r2SCAN+rVV10 gives HO7P2Tl (space group P21/c) a mean atomic volume of 13.3 Å^3/atom. Experiment gives HO7P2Tl (P21/c) a volume of 12.65 Å³/atom (295 K, diffraction).
r2SCAN+rVV10 predicts that Ca3Cu2O5 (space group Immm) has a formation energy from the elements of -2.31 eV per atom.
r2SCAN, averaged at 300 K, over all directions gives Ba2DyO6Sb (space group Fm-3m) a direction-averaged hole mass of 2.23 m_e.
r2SCAN+rVV10 gives the (100) surface of Cu2HgSnTe2S2 (space group C2) an ionization potential of 4.89 eV.